[PBEsol] Ag-Ga-Sn compound Ag₆GaSn (No. 25), -1.5% biaxial strain in the (001) plane: longest Sn bond length in the first coordination shell = 2.985 Å, out-of-plane strain ε⊥ for the (001) orientation = 1.910 %
[MS2] InGaNSb (No. 26): computed band gap = 0.0 eV
[PET-MAD-S 1.6 (machine-learned potential)] HfS₂ (hafnium sulfide), ultrathin sheet, +2% uniaxial strain along a shortest lattice vector: energy relative to the unstrained structure = 3.332 meV atom⁻¹, uniaxial membrane stress (negative in compression) = 1.383 N/m
[RPBE] RbCaI3 (Pnma) (remark: doubtful: it includes the strain energy of another functional's geometry): E_f = -1.6 eV atom⁻¹
[PBE] PdRu₃GeSi₃ (No. 6): N(E) within ~0.2 eV of EF = 0.487 states/eV per atom
[PBEsol] Pb₂Zn₂S₃Se (No. 156): minimum optical phonon frequency ω_min at the Γ point (imaginary modes negative) = -26.32 1/cm
[HSE06@PBE] CaZn₃Se₄ (calcium zinc selenide) (No. 38): computed min. direct gap = 2.169 eV
[r2SCAN] GeTiCSn (No. 156): E_f = 0.5 eV atom⁻¹
[HSE06] SiC (No. 160): computed band gap = 1.2 eV [expt.: SiC (4H, P63mc): band gap 3.28 eV (300 K)]
[r2SCAN] Cu3In2GaSe6 (P-4m2), +1% biaxial strain in the (001) plane (remark: doubtful: so small a gap may close between the k-points): computed band gap = 0.0 eV
[PBE] GeSi₂ (No. 164), +2.4% uniaxial strain along [1-100], other dimensions held (remark: doubtful: the k-points may have missed a band edge, or a crossing of bands): computed band gap = 0.5 eV
[HSE06@PBE] Zn₂HgS₂Se (No. 8): computed min. direct gap = 1.931 eV
[PBE+D3(BJ)] In₄Te₂SeS (No. 156), +4.5% biaxial strain in the (0001) plane, other dimensions held: mean nearest-neighbour distance = 2.771 Å, shortest bond length from S to its first coordination sphere = 2.660 Å, longest S bond length in the first coordination shell = 2.660 Å
[PBEsol] fluorite-type CoSi₂, -1% uniaxial strain along [111]: N(E) within ~0.2 eV of EF = 0.337 states/eV per atom, mean Fermi speed = 7.536 10⁵ m/s, energy relative to the unstrained structure = 1.099 meV atom⁻¹, uniaxial tensile stress (negative in compression) = -2.742 GPa
[PBE] HfAlB₄ (hafnium aluminum boride) (No. 47): computed band gap = 0.0 eV
[r²SCAN+rVV10] CdTeMoO6, sheet, +3% uniaxial strain in its plane, at right angles to a shortest lattice vector: energy relative to the unstrained structure = 1.587 meV atom⁻¹, uniaxial membrane stress (negative in compression) = 1.595 N/m
[LDA] NbReS₄ (niobium rhenium sulfide) (No. 160), at 1.5 GPa: total magnetic moment per atom = 0.0 Bohr magnetons per atom
[PBEsol] Zn3InAlO6 (R3m), +2% uniaxial strain along [0001], other dimensions held: mean nearest-neighbour distance = 1.970 Å, shortest bond length from Zn to its first coordination sphere = 1.978 Å, longest Zn bond length in the first coordination shell = 1.993 Å
[LDA] ReSSe (P63mc) (remark: doubtful: it includes the strain energy of another functional's geometry): E_f = -0.3 eV atom⁻¹
[PET-MAD-S 1.6 (machine-learned potential)] Rb4PtPdF12 (R-3m) (remark: without LO-TO splitting): ω_max(Γ) = 620 1/cm
[PBE+D3(BJ)] NbWS₃Te (No. 156), -3% biaxial strain in the (0001) plane, other dimensions held: mean nearest-neighbour distance = 2.488 Å, shortest bond length from Te to its first coordination sphere = 2.884 Å, longest Te bond length in the first coordination shell = 2.884 Å
[LAK] MoReP₂Cl₂ (No. 187), at 1 GPa: N(E) within ~0.2 eV of EF = 0.670 states/eV per atom
[PBE] Cd₂MgZnTe₄ (cadmium magnesium zinc telluride) (No. 42): mass density = 5.033 g/cm3, mean nearest-neighbour distance = 2.749 Å
[MACE-MPA-0 (machine-learned potential)] Sn3SSe2 (P-3m1), at 4.5 GPa: volume = 25 Å3/atom
[PBEsol] SrCaZr₂O₆ (strontium calcium zirconium oxide) (No. 65) (remark: doubtful): direction-averaged hole mass mh (harmonic mean) = 1.259 mₑ
[PBEsol] HgZn₅SeTe₅ (No. 156) (remark: without LO-TO splitting): ω_max(Γ) = 217 1/cm
[PET-OMat-S (machine-learned potential)] Ni-Ag-Al compound Ni₃Ag₃Al₂ (No. 25), +2% biaxial strain in the (001) plane, other dimensions held: energy relative to the unstrained structure = 9.535 meV atom⁻¹, mean in-plane stress σ∥ (positive = tensile) = 5.107 GPa
[r²SCAN+D3(BJ)] PbI₄ (lead iodide) (No. 215): minimum optical phonon frequency ω_min at the Γ point (imaginary modes negative) = 38.79 1/cm
[MACE-MPA-0 (machine-learned potential)] Ta-Cu compound TaCu (No. 187): volume = 15 Å3/atom
[MACE-MPA-0 (machine-learned potential)] PbSi₅Ge₆ (No. 8): E_f = 0.1 eV atom⁻¹
[r2SCAN] TaMo3S8 (P-6m2), +3% biaxial strain in the (0001) plane, other dimensions held: N(E) within ~0.4 eV of EF = 0.172 states/eV per atom
[r2SCAN] cubic HfO₂ (No. 225): computed min. direct gap = 4.270 eV [expt.: HfO2 (monoclinic, P21/c): smallest direct gap 5.61 eV (powder, 300 K, diffuse reflectance)]